Calculated properties

Q: What does PBEsol give for a neutral iron-site vacancy (V_Fe) (site 1 of 3) in Fe-Co compound Fe3Co in Cmmm (supercell size: 32 atoms)?
A: The D(E) averaged from about 0.4 eV below to about 0.4 eV above E_F is 0.823 states/eV per atom, the spin polarization around the Fermi energy is -1.20 %, the total spin magnetic moment of the cell is 69.68 μ_B and the highest spin magnetic moment among all atomic sites is 2.586 μ_B.

Q: What does PBEsol give for the (100) surface of Y2Pd2Cu3 in C2/m (4.4 Å film)?
A: The D(E) averaged from about 0.2 eV below to about 0.2 eV above E_F is 0.458 states/eV per atom.

Q: What does PBEsol give for the (100) surface of SrPd2GaSi in P4/nmm (8.6 Å film)?
A: The E_vac − E_F is 3.6 eV.

Task: estimate the HSE06 result for a (110) film of Zr3NbPd2 (about 10 Å thick ({110} on the underlying cubic axes)).
Answer: E_vac − E_F 3.9 eV

Task: estimate the HSE06 result for the (100) face of Ta-Nb-W compound Ta2NbW5 in I4/mmm (11.3 Å thick film).
Answer: theoretical E_g 0.0 eV

Q: What does PBEsol give for the (100) face of scandium nickel silicide ScNiSi3 in Cmmm (7.6 Å thick film)?
A: The theoretical E_g is 0.0 eV.

Task: estimate the PBEsol result for the Nb-Mo compound NbMo4 in I4/m (remark: without LO-TO splitting).
Answer: ω_max(Γ) 268 1/cm

Q: What does HSE06 give for a (100) film of BaAgCuSb2 (about 7 Å thick (on the ordered crystal's own axes), with Co for the outermost Cu) (remark: doubtful)?
A: The E_vac − E_F is 4.0 eV.

Q: What does LDA give for ordered Ir2Si0.5Ge0.5 in Pmn2_1?
A: The D(E) averaged from about 0.4 eV below to about 0.4 eV above E_F is 0.535 states/eV per atom.

Task: estimate the HSE06 result for the (010) face of indium titanium fluoride In2TiF6 in C2/m (7.5 Å thick film).
Answer: theoretical E_g 2.8 eV

Task: estimate the v2-sregTM result for the (10-10) face of calcium lanthanum telluride CaLa2Te3 in P-3m1 (11.7 Å thick film).
Answer: D(E) averaged from about 0.2 eV below to about 0.2 eV above E_F 0.859 states/eV per atom

Q: What does r2SCAN give for the Nb-Rh compound NbRh in P2_1/m?
A: The volume is 16 Å³/atom.
In the lab, NbRh (P4/mmm) shows a volume of 15.38 Å³/atom (diffraction).

Task: estimate the optPBE-vdW result for IrPTe in P2_1/c (remark: without LO-TO splitting).
Answer: ω_max(Γ) 406 1/cm

Task: estimate the BEEF-vdW result for a neutral Zn-on-C antisite in V4ZnC2S in P-6m2 (32-atom cell).
Answer: D(E) averaged from about 0.4 eV below to about 0.4 eV above E_F 0.679 states/eV per atom

Task: estimate the PET-OMAD-S (machine-learned potential) result for the La-Pt-Au-Ga compound LaPtAuGa2 in P4/nmm (remark: without LO-TO splitting).
Answer: ω_max(Γ) 211 1/cm

Q: What does PBEsol+DMFT give for the (010) surface of Zr3TiVN5 in Imm2 (4.4 Å film) (remark: not the ground state)?
A: The long-time d-shell moment in the paramagnet (maximum over sites) is 2.175 μ_B and the largest unscreened (instantaneous) d-shell local moment is 2.578 μ_B.